Simulation summary

formula, symmetry, system, method, cell volume per atom [Å³ per atom], observed
A15 V3Au, Pm-3n, -0.8% biaxial strain in the (110) plane, DFT-r2SCAN, 14, unstrained V3Au (Pm-3m): volume = 15.57 Å³/atom (diffraction)